First-principles data

[r²SCAN] MoSnPt3Se10 [P3m1, trigonal] (remark: doubtful: it includes the strain energy of another functional's geometry): E_form = -0.41 eV per atom
[rVV10] CoSn2 [I4/mcm, tetragonal], -0.75% uniaxial strain along [001]: density of states within about 0.2 eV of the Fermi energy = 0.495 states/eV per atom
[HSE] RhCo6Al [P-6m2, hexagonal]: density of states within about 0.2 eV of the Fermi energy = 0.366 states/eV per atom, spin polarization near E_F = -39.58 %, highest spin moment of any atom = 1.995 μ_B
[GGA-PBEsol] Ag8Si [I4/mmm, tetragonal]: volume = 16.4 Å³ per atom
[r²SCAN] NbC [P-6m2, hexagonal]: mass per unit volume = 7.508 g/cm^3, mean distance to the closest neighbouring atom = 2.274 Å, unit cell dimension a = 3.059 Å, unit-cell parameter c = 2.864 Å, minimum pair distance r_min around Nb sites = 2.274 Å; vs expt.: NbC (NaCl type, Fm-3m): density = 7.85 g/cm³ (X-ray density)
[HSE] CsPbBr3 [Cmcm, orthorhombic], +1% uniaxial strain along [100]: volume = 40.1 Å³ per atom; vs expt.: unstrained CsPbBr3 (Pnma): volume = 39.83 Å³/atom (diffraction)
[MACE-MPA-0+D3(BJ) (machine-learned potential)] In2Ga4Te3S3 [Cm] (remark: without LO-TO splitting): highest optical phonon frequency at Γ = 297 1/cm
[GGA-PBEsol] TiIn2AlO6 [R3, rhombohedral]: E_form = -2.28 eV per atom
[EAM (force field)] TiPt3Ag2 [Cmmm, orthorhombic] (remark: doubtful: it relaxed to a cell whose proportions differ from the given one's by over 8%): volume = 15.6 Å³ per atom
[r²SCAN] BaSc2Al2O7 [P63/m, hexagonal], at 4.5 GPa: elastic constant C13 = 95.94 GPa, elastic constant C33 = 298.3 GPa, elastic constant C44 = 67.91 GPa, Poisson's ratio from the Hill-averaged bulk and shear moduli = 0.305, speed of sound (longitudinal, polycrystalline) = 7.859 km s⁻¹, polycrystalline shear wave velocity = 4.163 km s⁻¹
[r²SCAN] Cs2NaTiCl6 [Fm-3m, cubic], at 6 GPa: net spin moment = 0.10 μB/atom
[r2SCAN+rVV10] Zr4TiMg5 [P4/mmm, tetragonal], +2% biaxial strain in the (001) plane, other dimensions held: density of states within about 0.2 eV of the Fermi energy = 0.643 states/eV per atom
[GGA-PBEsol] Cu2CdO4 [I41/a, tetragonal]: E_form = -0.69 eV per atom
[HSE] In2Sb4N3P3 [P3m1], on the lattice of Ga2Sb4N3P3: computed energy gap = 0.00 eV
[MVS] RbLiIrCl6 [P312, trigonal]: net spin moment = 0.11 μB/atom
[GGA-PBEsol] In5Al3P4Sb4 [R3m, rhombohedral], +1.6% biaxial strain in the (0001) plane: volume = 28.4 Å³ per atom
[SevenNet-0 (machine-learned potential)] Cu2InBTe4 [I-4, tetragonal]: lowest q = 0 optical phonon frequency ν_opt (minus sign if imaginary) = 46.13 1/cm
[GGA-PBEsol] Bi [Pnma, orthorhombic], at 4 GPa: computed energy gap = 0.00 eV; vs expt.: Bi (phase not stated): band gap = 0.8 eV (monolayer, planar honeycomb bonded to SiC(0001), topologically nontrivial gap)
[MACE-MPA-0 (machine-learned potential)] BaYLiS3 [P21/m, monoclinic]: G_H = 26.95 GPa, VRH-averaged elastic modulus E = 67.68 GPa, Poisson's ratio from the Hill-averaged bulk and shear moduli = 0.256, speed of sound (longitudinal, polycrystalline) = 4.762 km s⁻¹, polycrystalline shear wave velocity = 2.727 km s⁻¹, Debye temperature from elastic constants = 307.9 K
[mTASK] CdI2-type NiO2, -1.5% uniaxial strain along [0001]: electron effective mass = 1.06 m_0
[evGW0@r2SCAN] LiIn5S4Se4 [P-42m, tetragonal]: computed energy gap = 2.39 eV
[GGA-PBEsol] Al6N2P3As [P3m1], -1% biaxial strain in the (0001) plane: energy difference ΔE with respect to the unstrained lattice = 2.162 meV/atom, mean in-plane normal stress in the tension-positive convention = -1.901 GPa
[r²SCAN] brunogeierite (GeFe2O4): computed energy gap = 0.00 eV; vs expt.: optical gap = 2.3 eV (spinel, single crystal, approximate, optical absorption edge)
[rVV10] C12H10AgN12 [P-1, triclinic]: volume = 11.2 Å³ per atom